Computed values

DFT-PBE predicts that the Fe2CoNi (110) surface (space group #123) (5.1 Å thick) has a net magnetic moment of 1.94 μB per atom.
DFT-PBE predicts that WAl5 (space group #182) has a lattice constant a of 4.910 Å and a lattice constant c of 8.887 Å.
DFT-PBEsol gives Si6Ge5C (space group #1) (remark: doubtful: the gap is so narrow that the bands may be crossed or inverted) a theoretical band gap of 0.03 eV.
DFT-PBE predicts that the RbRu2Ge2 (010) surface (space group #70) (10.6 Å thick) has a density of states within about 0.2 eV of the Fermi level of 0.649 states/eV per atom.
In the lab, MoO3 (orthorhombic alpha-MoO3, Pnma) shows a smallest direct gap of 3.2 eV (nanostructure, diffuse reflectance spectroscopy). rev-vdW-DF2 predicts that a nanosheet of MoO3-II (space group #11) (thickness 1 layer) has a theoretical smallest direct gap of 2.542 eV.
DFT-PBEsol predicts that a nanosheet of InGa2Sb3Te9 has a mean distance to the nearest neighbour of 2.881 Å, a height between the outermost atoms of 7.000 Å, a lattice constant a of 7.171 Å, a mean distance from In to its 6 nearest neighbours of 2.978 Å and a mean distance from Ga to its 6 nearest neighbours of 2.865 Å.
DFT-PBE gives the CuAu (010) surface (space group #12) (9.6 Å thick) a surface energy of 1.07 J/m².
rigid-ion Morse (force field) gives Zn4TiSiO8 (space group #216) a Poisson's ratio (Hill average) of 0.292, a longitudinal speed of sound in a polycrystal of 7.218 km/s, a transverse speed of sound in a polycrystal of 3.911 km/s and an elastic Debye temperature of 603.6 K.
HSE06@PBE predicts that the SnSi3C4 (11-20) surface (space group #156) (8.0 Å thick) has a theoretical band gap of 1.02 eV.
r2SCAN+D3(BJ) gives a neutral S vacancy in Mo4SSe4Te3 (space group P3m1) (48-atom cell) a mean outward shift of the defect site's first shell of neighbours of -0.005 Å and a largest shift of a host atom of 0.104 Å.
MS2 gives the CaCd2As2 (11-20) surface (space group #164) (8.9 Å thick) an ionization potential of 4.36 eV.
DFT-PBEsol gives a sheet of Janus SnSSe (space group P3m1) (1 layer) (remark: doubtful) an electron affinity of 5.44 eV.